* BiSb3Te6(010) surface in P21/m, #11, 6.4 Å thick layer: PBEsol (remark: doubtful: the gap is so narrow that the bands may be crossed or inverted) calculated minimum vertical band gap 0.187 eV [lab value: bulk BiSb3Te6 (alloy, R-3m): band gap 0.17 eV (FTIR absorption edge)]
* Zn3Ga3Al in R-3, neutral He interstitial, 28-atom cell: HSE06 average DOS within approximately ±0.4 eV of the Fermi level 0.242 states/eV per atom
* SrIn2N2 in P63/mmc, (11-20) surface, 5.2 Å film: LDA (remark: doubtful: it includes the strain energy of another functional's geometry) E_surf 1.5 J/m^2
* Ta2Rh3(010) surface in Fdd2, #43, 6.6 Å thick layer: r²SCAN+SOC work function φ 4.5 eV
* Y2Ni3B6 in Cmmm, #65: PBEsol average DOS within approximately ±0.4 eV of the Fermi level 0.375 states/eV per atom
* Au2AgZn in R-3m, (11-20) surface, 13.1 Å film: vdW-DF-cx work function φ 4.4 eV
* CaLaZn(100) surface in I4mm, #107, 7.2 Å thick layer: r²SCAN average DOS within approximately ±0.2 eV of the Fermi level 1.057 states/eV per atom
* MgInGa4O8 in F-43m, #216: r²SCAN volume 11 A^3/atom